With GGA-PBE, we obtain for wurtzite CdS (P6_3mc) an elastic stiffness c33 of 86.01 GPa, an elastic stiffness c44 of 14.88 GPa, a Poisson's ratio (Voigt–Reuss–Hill average) of 0.356, a polycrystalline P-wave velocity of 4.091 km/s, a S-wave velocity of the polycrystalline material of 1.936 km/s and an elastic-constant Debye temperature TD of 218.0 K. Measurements on CdS (P63mc) find a C33 of 93.8 GPa (hexagonal, single crystal, constant electric field), a C44 of 15.3 GPa (greenockite, single crystal, 298 K, constant electric field), a Poisson's ratio of 0.38 (hexagonal, 293 K, polycrystal average from single-crystal data), a longitudinal speed of sound of 4.5 km/s (300 K), a transverse speed of sound of 1.8 km/s (300 K) and a Debye temperature of 215 K (wurtzite, calorimetric, low-temperature limit).
With AM05, we obtain for Co1 Ni1 Pd1 Pt1 (Cmmm) a DOS within ~0.2 eV of EF of 1.274 states/eV per atom, a spin polarisation in the vicinity of the Fermi level of -62.93 % and a largest atomic spin magnetic moment of 1.943 μB.
Calculations on O6 Pb1 Sn2 Sr1 (I-42m) with SevenNet-0 (machine-learned potential) yield a lowest zone-center optical phonon frequency (negative if imaginary) of -104.1 cm^-1.
Calculations on Au1 Cu1 Sn2 (P-3m1) with PET-OMAD-S (machine-learned potential) yield a bulk modulus K of 85 GPa.
With HSE, we obtain for a nanosheet of As2 Sb2 Se1 Te5 a calculated band-gap energy of 0.63 eV.
Calculations on Fe2Co2PdNi3 (Pmm2) with EAM (force field) (remark: without LO-TO splitting) yield a highest-frequency Γ mode without LO–TO splitting of 291 cm^-1.
With LAK, we obtain for MgZn3O4 (Cm) (+1% uniaxial strain along [001]) a calculated band-gap energy of 2.00 eV. When Mg0.25Zn0.75O (alloy, wurtzite, P63mc) is measured, the band gap is 3.8 eV (film, 300 K, optical absorption).
Calculations on Mo1 Se9 W2 (P-3m1) with SCAN yield a DOS within ~0.4 eV of EF of 0.729 states/eV per atom.